First-principles data

According to HSE06, Mg6MnO8 (Cmcm) has an atomic volume of 10 Å³ per atom.
At the r2SCAN level, Lu2OsAl3 (P63/mmc) shows an atomic volume of 19 Å³ per atom.
At the r2SCAN level, ScTi5N3 (P2/m) shows an atomic volume of 13 Å³ per atom.
According to r2SCAN, RhV26N27 (P-6m2) has an atomic volume of 9 Å³ per atom.
According to r2SCAN+rVV10, AgCuReCl6 (P21) has an atomic volume of 23 Å³ per atom.
At the revTPSS level, Ca2NH (Pnma) shows an atomic volume of 16 Å³ per atom. As measured, Ca2NH (Fd-3m) has a volume of 16.28 Å³/atom (293 K, diffraction).
According to r2SCAN, LuScAs2 (I41/amd) has an atomic volume of 22 Å³ per atom.
According to r2SCAN, Na26YNb7O32 (P1) has an atomic volume of 12 Å³ per atom.
At the r2SCAN level, RbNb4O10 (C2/m) shows an atomic volume of 19 Å³ per atom.
According to r2SCAN+rVV10, KSc15B24 (P-62m) has an atomic volume of 14 Å³ per atom.
At the r2SCAN level, GaRh2O6 (P42/mnm) shows an atomic volume of 10 Å³ per atom.
According to r2SCAN+rVV10, Ba3(O2)7 (Amm2) has an atomic volume of 15 Å³ per atom.
According to r2SCAN, SrPd7ClF15 (R3) has an atomic volume of 14 Å³ per atom.
At the r2SCAN level, MoAlGe (F222) shows an atomic volume of 15 Å³ per atom.
At the r2SCAN level, KTi3N4 (P63/mmc) shows an atomic volume of 11 Å³ per atom.
At the r2SCAN+rVV10 level, Na3AsO3S (R3c) shows an atomic volume of 15 Å³ per atom.